According to HSEsol, SnCoCuSe4 (Imma, No. 74) (+3% biaxial strain parallel to (001), zero out-of-plane strain) has a theoretical direct band gap of 0.765 eV.
At the SOGGA11 level, GaAuNa2F6 (C2/m, No. 12) (-1% equibiaxial strain in (100)) shows a theoretical direct band gap of 3.768 eV.
According to HSE06+D3, C2N4O4Te3 (C2/c, No. 15) (uniaxial strain ∥ [010]: -1.2%) has a theoretical direct band gap of 1.303 eV, an E_strain of 0.512 meV atom⁻¹ and an axial stress under uniaxial loading (tensile positive) of -0.464 GPa.
According to mBEEF, monoclinic tetrathiafulvalene (C6H4S4) has a theoretical direct band gap of 1.722 eV.
At the DSH level, ordered CdHf0.5Ti0.5O3 (R3, No. 146) (uniaxial [0001] strain of +3%, laterally clamped) shows a theoretical direct band gap of 5.247 eV.
According to DFT (r2SCAN), 3C-AlN has a theoretical direct band gap of 4.898 eV. In experiments on AlN (F-43m), the smallest direct gap is 5.93 eV (film, spectroscopic ellipsometry).
According to rVV10, TiPbO3 (P2_1/m, No. 11) has a theoretical direct band gap of 2.917 eV.
According to hybrid DFT (HSE06), cubic Y2O3 (Ia-3, No. 206) has a theoretical direct band gap of 5.688 eV. In the lab, Y2O3 (Ia-3) shows a band gap of 5.6 eV (approximate value).
At the hybrid DFT (HSE06) level, ordered AlP0.375Sb0.625 (P3m1, No. 156) shows a theoretical direct band gap of 0.687 eV.
According to PBE0, ordered GaSe0.5S0.5 (P2/m, No. 10) (uniaxial strain ∥ [010]: +0.5%) has a theoretical direct band gap of 3.107 eV.
At the hybrid DFT (HSE06) level, TaNa3Se4 (I-42m, No. 121) (in the Na3TaS4 lattice) shows a theoretical direct band gap of 3.528 eV and a direction-averaged hole mass mh (harmonic mean) of 1.447 m₀.
At the hybrid DFT (HSE06) level, Zn5Cd2Te7 (R3m, No. 160) (+1% equibiaxial strain in (0001)) shows a theoretical direct band gap of 1.774 eV.
According to DFT (LDA), rhombohedral AlBiO3 (R3c, No. 161) (uniaxial strain ∥ [11-20]: -2.4%) has a theoretical direct band gap of 2.877 eV.
According to HSE12s, tetragonal perovskite TiBaO3 has a theoretical direct band gap of 3.947 eV. In experiments on it, the smallest direct gap is 3.05 eV (298 K, optical absorption).
At the HSE12 level, Ba4SrMgN2Bi2 (Cmmm, No. 65) shows a theoretical direct band gap of 0.380 eV.
At the HSE06+D3 level, tetragonal CHN (external pressure of 0.5 GPa) shows a theoretical direct band gap of 8.659 eV.
According to hybrid DFT (HSE06), Cd3CaSe2Te2 (P3m1, No. 156) has a theoretical direct band gap of 1.464 eV and a direction-averaged hole mass mh (harmonic mean) of 0.430 m₀.
According to hybrid DFT (HSE06), wurtzite-stannite Cu2HgGeS4 (Pmn21) has a theoretical direct band gap of 1.296 eV. Experiment gives it a band gap of 1.6 eV (high-temperature orthorhombic).
According to DFT (r2SCAN), RbNaBi2Ti4O12 (Amm2) (on the lattice of KNaBi2Ti4O12) has a theoretical direct band gap of 2.895 eV.
At the vdW-DF-C09 level, orthorhombic ZrCaO3 (Pnma, No. 62) shows a theoretical direct band gap of 3.963 eV.
According to MN12-SX, KNa2YCl6 (R3) (+1.5% biaxial strain in the (0001) plane) has a theoretical direct band gap of 6.104 eV.
According to r2SCAN0, Ga3In3NP4As (P1, No. 1) (-0.75% equibiaxial strain in (010)) has a theoretical direct band gap of 1.936 eV.
At the DFT (LDA) level, CaSrO4 (C2/m) (at 12 GPa) shows a theoretical direct band gap of 2.391 eV.
According to mBJ, C8H10N2O6 (P1) (-2.4% uniaxial strain along [100]) has a theoretical direct band gap of 4.192 eV.
At the r2SCAN+D3(BJ) level, C22H14N2 (P21/c) (at 3 GPa) shows a theoretical direct band gap of 2.108 eV.
According to TM, Au2HgSiS3Se (Cm) has a theoretical direct band gap of 0.559 eV.
According to GW (G0W0@HSE06), TaNaLi2Se2S2 (Fmm2, No. 42) has a theoretical direct band gap of 4.502 eV.
At the DFT-PBEsol level, ordered In0.25Al0.75Sb0.25As0.75 (P3m1, No. 156) shows a theoretical direct band gap of 0.411 eV.
At the evGW0@r2SCAN level, Cs5AuO2Se (P4/mmm) shows a theoretical direct band gap of 2.400 eV.
At the HSEsol level, a two-dimensional structure of GeBiSbTe4 (both in-plane lattice constants changed by +2.4%) shows a theoretical direct band gap of 0.584 eV.
According to HSE06+D3(BJ), TiHf2S5Se (P3m1, No. 156) (remark: doubtful) has a theoretical direct band gap of 0.784 eV and a median optical transition energy E_med of 4.082 eV.
According to hybrid DFT (HSE06), Ge2HgS2Te (P-3m1) (at 1.5 GPa) (remark: doubtful) has a theoretical direct band gap of 1.163 eV.